Simulation summary

PBE+U predicts that Ti2ZnMgO6 (space group R3, no. 146) (-0.5% equibiaxial strain in (0001)) has a theoretical smallest valence-to-conduction band gap at the same k-point of 3.881 eV. HSE06+D3(BJ)-ATM predicts that antiferrodistortive TiSrO3 (ε = +2% along [001], all other strain components zero) has a theoretical smallest valence-to-conduction band gap at the same k-point of 3.447 eV. Experimentally, unstrained TiSrO3 (I4/mcm) has a band gap of 3.2 eV (single crystal, 4.2 K, spectroscopic ellipsometry). HSE06@PBE gives Ta2O5 (space group Cmmm, no. 65) (uniaxial strain ∥ [010]: -2%) a theoretical smallest valence-to-conduction band gap at the same k-point of 4.422 eV. Experimentally, unstrained Ta2O5 (Amm2) has a band gap of 4.0 eV (powder, diffuse reflectance). DFT (PBEsol) predicts that GeSi2O6 (space group C2, no. 5) (uniaxial strain ∥ [010]: +0.5%) has a theoretical smallest valence-to-conduction band gap at the same k-point of 4.703 eV. HSE06 hybrid DFT gives rock-salt SrS (space group Fm-3m, no. 225) a theoretical smallest valence-to-conduction band gap at the same k-point of 4.500 eV. Experimentally, SrS (Fm-3m) has a smallest direct gap of 4.83 eV (NaCl type, single crystal, 2 K, direct gap at X point). DFT (PBE) predicts that TiZrO4 (space group P21, no. 4) (uniaxial strain ∥ [010]: -1.5%) has a theoretical smallest valence-to-conduction band gap at the same k-point of 2.633 eV. Measurements on unstrained TiZrO4 (alloy, Pbcn) find a band gap of 3.65 eV (diffuse reflectance at room temperature). GFN1-xTB (tight binding) predicts that MoSeS (space group P-6m2, no. 187) (+0.75% equibiaxial strain in (0001)) (remark: doubtful: it relaxed to a cell whose proportions differ from the given one's by over 8%) has a theoretical smallest valence-to-conduction band gap at the same k-point of 0.892 eV. HSE06+D3(BJ)-ATM gives In2WO6 (space group P42/mnm) (-1% biaxial strain in the (001) plane) a theoretical smallest valence-to-conduction band gap at the same k-point of 2.937 eV. PBE0@PBE gives a free-standing 2D crystal of In2SeS a theoretical smallest valence-to-conduction band gap at the same k-point of 2.933 eV. HSE06@PBE predicts that SiGe (space group Pm, no. 6) (+2% equibiaxial strain in (001)) has a theoretical smallest valence-to-conduction band gap at the same k-point of 0.565 eV. DFT-LDA gives Ti3CaBa2O9 (space group P4/mmm, no. 123) a theoretical smallest valence-to-conduction band gap at the same k-point of 1.952 eV. HSE06 hybrid DFT gives Ga2AlAs2Sb (space group I-4m2) (+1% biaxial strain in the (001) plane) a theoretical smallest valence-to-conduction band gap at the same k-point of 0.904 eV. PBE0@PBE gives AlInN2 (space group Pm) (Pm order with 56% unlike pairs) (remark: doubtful: the cells may differ in a second way, such as a distortion that only some of them made, so their differences needn't come from the stated change) a theoretical smallest valence-to-conduction band gap at the same k-point of 3.055 eV. As measured, Al0.5In0.5N (alloy, wurtzite, P63mc) has an optical gap of 2.56 eV (film, sputtered on sapphire, degenerate n-type 10^20-10^21 cm-3, Burstein-Moss shifted). DFT (PBEsol) predicts that TiHfO4 (space group P-4m2, no. 115) has a theoretical smallest valence-to-conduction band gap at the same k-point of 2.436 eV. HSE06@PBE gives LiInO2 (space group I41/amd) (+2.4% biaxial strain in the (001) plane) a theoretical smallest valence-to-conduction band gap at the same k-point of 3.917 eV. HSE06@PBE predicts that SiO2 (space group I-42d) (at 8 GPa) has a theoretical smallest valence-to-conduction band gap at the same k-point of 8.593 eV. As measured, SiO2 (P42/mnm) at ambient pressure has an optical gap of 8.75 eV (single crystal, 290 K, optical absorption threshold).